DFT results

## rhombohedral ZrSeH₂ in R3m, rhombohedral
PBEsol results
remark: doubtful: the gap is so narrow that the bands may be crossed or inverted
calculated minimum direct energy gap: 0.310 eV

## TiPt2S3Se3 in P3m1, -3% biaxial strain in the (0001) plane
HSE06+D3(BJ) results
remark: doubtful
calculated minimum direct energy gap: 0.881 eV

## SnCl2 in C2/m
RS-DDH+SOC results
calculated minimum direct energy gap: 3.598 eV
experiment: SnCl2 (Pnma): band gap 3.9 eV (300 K, diffuse reflectance)

## Ga3AlSbAs3 in Pmm2
HSE06 results
calculated minimum direct energy gap: 1.058 eV
direction-averaged hole mass m_h (harmonic mean): 0.158 m₀

## ScKTe2 in P-3m1, on the lattice of ScAgTe2
GW (G0W0 from r2SCAN) results
calculated minimum direct energy gap: 2.235 eV

## rhombohedral YNa₂CsCl₆ in R3, rhombohedral
LDA results
calculated minimum direct energy gap: 5.000 eV

## orthorhombic ordered Mg₀.₅Zn₀.₅Se in Pmma, orthorhombic
GW (G0W0 from r2SCAN) results
calculated minimum direct energy gap: 3.041 eV

## rhombohedral WSc₆O₁₂ in R3̄, rhombohedral, lattice parameters set to Ti₆WO₁₂ values
HISS results
calculated minimum direct energy gap: 5.738 eV

## Mg2HgZn2Se5 in I-4m2, at 0.5 GPa
HISS+SOC results
calculated minimum direct energy gap: 2.180 eV

## trigonal V₂Ag₂MgBaO₈ in P3̄, trigonal
B1WC results
calculated minimum direct energy gap: 4.379 eV

## LiZrNO in Pmmn
DD-PBE0 results
calculated minimum direct energy gap: 2.883 eV

## Ti2S4Br3Cl in P1
DD-r2SCANH results
calculated minimum direct energy gap: 2.292 eV

## LuInN2 in I41/amd
TASK results
calculated minimum direct energy gap: 1.993 eV

## tetragonal ordered Mg₀.₂Zn₀.₈S₀.₂Se₀.₈ in I4̄m2, tetragonal, +2% strain along the [001] axis, no transverse cell relaxation
DD-r2SCANH results
calculated minimum direct energy gap: 3.094 eV

## alpha-Ga₄GeO₈
HSE06 results
calculated minimum direct energy gap: 4.268 eV

## monoclinic ordered Mg₀.₅Zn₀.₅Se₀.₂₅S₀.₇₅ in C2, monoclinic
DSH results
calculated minimum direct energy gap: 4.381 eV